Calculated properties

Na4InI5 [Immm] / HSE06 / formation energy: -1.3 eV/atom
MgBe2ZnS4 [P-42m], +2% biaxial strain in the (001) plane / SevenNet-0 (machine-learned potential) / energy relative to the unstrained cell: 4.619 meV/atom / mean in-plane stress, positive in tension: 2.044 GPa
La3CuSnSe7 [P63] / r2SCAN / lowest optical phonon at the zone centre (negative if imaginary): 38.27 cm⁻¹
Ba2YAlO5 [Imma] / HSE06 / calculated band gap: 4.6 eV
ZnAlSbS [R3m] / PET-OMat-S (machine-learned potential) / elastic constant C44: 25.53 GPa / Poisson's ratio (Hill average): 0.272 / longitudinal speed of sound in a polycrystal: 4.610 km/s / transverse speed of sound in a polycrystal: 2.581 km/s / elastic Debye temperature: 290.9 K
MgSe (magnesium selenide) [Pmmn] / PBEsol / lowest optical phonon at the zone centre (negative if imaginary): 35.49 cm⁻¹ / mean lattice thermal conductivity at 300 K: 4.216 W/(m K) / mean lattice thermal conductivity at 300 K with a single isotope of each element: 4.337 W/(m K)
Sn7Se2Te5 [C2/m], +1.5% shear strain between [100] and [010] / r2SCAN (remark: doubtful: differences from other cells or methods may come from unequal k-meshes, smearings or other settings; without LO-TO splitting) / highest zone-center phonon frequency: 129 cm-1
2H-copper aluminum dioxide / r2SCAN+D3(BJ)-ATM / static dielectric constant: 9; vs observed: CuAlO2 (R-3m): static permittivity = 5.5 (single crystal, along c, polarized infrared reflectance)